First-principles data

an isolated pair of neutral P and Cr atoms, lowest electronic state found, head-on collision, by centre-of-mass energy by scalar-relativistic MP2 (remark: not checked against measurements) → minimum approach distance at an energy of 1 eV 1.716 Å, minimum approach distance at an energy of 3 eV 1.609 Å, minimum approach distance at an energy of 10 eV 1.391 Å, minimum approach distance at an energy of 100 eV 0.905 Å, minimum approach distance at an energy of 300 eV 0.687 Å, minimum approach distance at an energy of 1000 eV 0.4537 Å
Al(100) slab, initially bare, with Cl surface coverage of 3.1 atoms per square nanometre, lateral cell area of 1.27 nm² by rev-vdW-DF2//r²SCAN+rVV10 (remark: a rebuilt layer, which a real surface needn't reach; r2SCAN+rVV10 missed its lab check on level shifts) → electron work function 5.24 eV, ΔΦ relative to the unmodified surface 0.80 eV
amorphous In-Ga-Zn-O (In:Ga:Zn = 1:1:4), metal with a share of the trapped electrons at interstitial H (charge -1; with two electrons trapped on metals) by HSE06 ΔSCF on r²SCAN geometries (remark: not checked against measurements; a learned potential made the glass; most sites may ionize in a larger cell; some sites include a lasting rearrangement of the glass; most sites are probably less stable than at charge +1) → dispersion (1 s.d.) of zinc 2p core-level shifts among the 9 such sites occupied by zinc 0.27 eV
α-cristobalite SiO2(101) with 4.9 single silanols per nm², reaction O-Zr(C5H5)(NMe2)2* + H2O → O-Zr(C5H5)(NMe2)(OH)* + HNMe2 (co-reactant's ligand exchange; following O-H* + ZrCp(NMe2)3 → O-Zr(C5H5)(NMe2)2* + HNMe2; the grafted Zr is bonded to one O of the surface), 1.63 nm² cell by r²SCAN+rVV10 → TS distance between the Zr and O atoms that become bonded 2.30 Å, TS distance between the H and O atoms that become bonded 1.58 Å, TS distance between the H and N atoms that become bonded 1.48 Å, transition-state interatomic distance of the O–H bond broken in the reaction, smaller of two values 1.00 Å, transition-state interatomic distance of the O–H bond broken in the reaction, larger of two values 1.08 Å, d(Zr–N) at the TS (bond cleaved) 2.19 Å
gas-phase dissociation AlMe2(iPr) → AlMe(iPr) + CH3 by r²SCAN-D4//ωB97X-D3(BJ) (remark: not checked against measurements) → BDE at 0 K 3.24 eV
V_O in a-InGaZnO4 (cooling rate 270 K/ps) by DD-PBE0 (remark: a learned potential made the glass; not checked against measurements; some of its traps are shallow in r2SCAN, and may ionise in a larger cell) → spread (1σ) of the +2/0 defect transition level over sites 0.38 eV, standard deviation of the (+2/0) charge transition level over sites, after any downhill hop in each charge state 0.37 eV, std. dev. over sites of the (+2/0) charge-state transition level, both charges at a fixed site 0.33 eV
isolated Ba⁰–La⁰ atom pair, lowest-lying state found, unrestricted orbitals by scalar-relativistic ωB97M-V (remark: unlike r2SCAN's) → Nα − Nβ at R = 2.6 Å 1, Nα − Nβ at R = 2.8 Å 3
polar orthorhombic (Pca21) HfO2 with La on 6.25% of the cation sites and compensating vacancies on 1.56% of the O sites, (001) film at -2% biaxial strain, one quasi-random Hf30La2O63 cell, single domain, axis 1 the long one and 3 along the polarization as counted from fluorite by r²SCAN+rVV10 (remark: not checked against measurements) → effective piezoelectric coefficient d33,f of a clamped film along the film normal -2.21 pm/V
NbPt3 (Pmmn), axes a < c < b by r2SCAN → lattice constant a 4.590 Å, b lattice parameter 5.569 Å, c-axis lattice parameter 4.897 Å; vs experimental value: a = 4.564, b = 5.534 Å (cell quoted from ICSD 645212, on the paper's own axes)
gas-phase protolysis Rh(acac)(cod) + HCOOH → Rh(HCOO)(cod) + Hacac, Hacac: acetylacetone (enol), acac: acetylacetonate, cod: 1,5-cyclooctadiene by transition-state theory with Eckart tunneling on ωB97M-V//ωB97X-D3(BJ) (remark: this method missed its lab check on rates; overstated, as the saddle lies below the reactants) → log10 of the fraction of collisions leading to reaction at 100 °C (high-pressure limit) -4.8, log10 of the fraction of collisions leading to reaction at 200 °C (high-pressure limit) -4.5, log10 of the fraction of collisions leading to reaction at 300 °C (high-pressure limit) -4.7, log10 of the fraction of collisions leading to reaction at 400 °C (high-pressure limit) -4.8
NH2/NH-terminated β-Si3N4(0001) (6.0 NH2 nm⁻², 6.0 NH nm⁻²), band of the symmetric C-H stretch of CH3 bonded to N (mixed with the C-H stretch of CH2 bonded to C and N; one mode per cell) at the reacting site after the step N-H* + Hf(NEtMe)4 → N-Hf(NEtMe)3* + HNEtMe, lateral cell size 1.5 nm² by rev-vdW-DF2 (remark: such values missed their lab check in r2SCAN+rVV10; the product may have lower forms) → harmonic wavenumber 2842 1/cm
monoclinic hafnia (P21/c, #14), La–H complex (La(Hf)–H(i)), charge -1, spin 1/2, about C1 symmetry, nucleus: Hf with 7 O at 2.03 to 2.26 Å and 1 H at 2.37 Å, with the most spin by PBEsol on HSE06 geometries (remark: hardly checked against measurements for such a metal; this charge is never the stable one; the orbital term is left out, and may be large; the isotropic part lacks core polarization) → isotropic component of the ¹⁷⁷Hf hyperfine tensor 1.21 MHz, axial part (A∥ − A_iso)/2 of the ¹⁷⁷Hf hyperfine tensor 6.57 MHz
amorphous In-Ga-Zn-O (In:Ga:Zn = 10:1:1), O atom (bonded to 3 In and 1 Zn; 3.14 Å from the defect) at an O vacancy (charge 0; the missing O was bonded to 4 In; nearest metals In at 2.0 Å, In at 2.0 Å, In at 2.5 Å, In at 3.0 Å and Zn at 3.4 Å) by r2SCAN (remark: not checked against measurements; a learned potential made the glass; it may ionize in a larger cell; with the core hole its sign may differ) → initial-state O 1s core-level binding energy shift relative to the O average in the defect-free film 0.47 eV, defect-induced initial-state shift in the O 1s binding energy of the same atom -0.06 eV
F on O's site in a stack of amorphous SiO2 between Ru(0001) electrodes with 1.1 more O per nm², 10.4 Å from the electrode's outer plane at interface 1, in the amorphous SiO2, at a site bonded to 2 Si, 10.5×10¹³ per cm² by HSE06 (remark: one site in one model; the defect moves or rebonds away from this site; a lone defect's would differ; includes a false magnetism of the electrode; far spins add noise; not checked against measurements) → E^f at EF of the metal electrode, vs. F2 and O2 molecules 2.25 eV
solid In(py)Br3, molecular crystal, space group Pbca, 8 formula units per primitive cell by rev-vdW-DF2 (remark: this method missed its lab check on differences between like compounds; melting and decomposition are ignored; this method overstates metal-organics' vapor pressures, on average over tenfold; the crystal's structure is less sure, from a coarse mesh; a very soft mode may overstate the entropy and pressure; this functional's sublimation energies depend on the pseudopotentials) → log₁₀(P_sat/Pa) at 25 °C -3.9, log₁₀(P_sat/Pa) at 100 °C 0.0, log₁₀(P_sat/Pa) at 150 °C 1.8, log₁₀(P_sat/Pa) at 200 °C 3.3, sublimation point at 1 Torr 432 K
clean RuAl(110) surface, N atom (bonded to 3 C and Al) of intact adsorbed AlH3(NMe3), coverage = 1.00/nm2 by r²SCAN ΔSCF on r²SCAN+rVV10 geometries (remark: not checked against measurements; partly dissociated, with a bond stretched by over 18%) → initial-state part of the N 1s shift (relative to N bonded to 3 C and Al in gaseous AlH3(NMe3), after adding the adsorbate-free surface's work function) 0.95 eV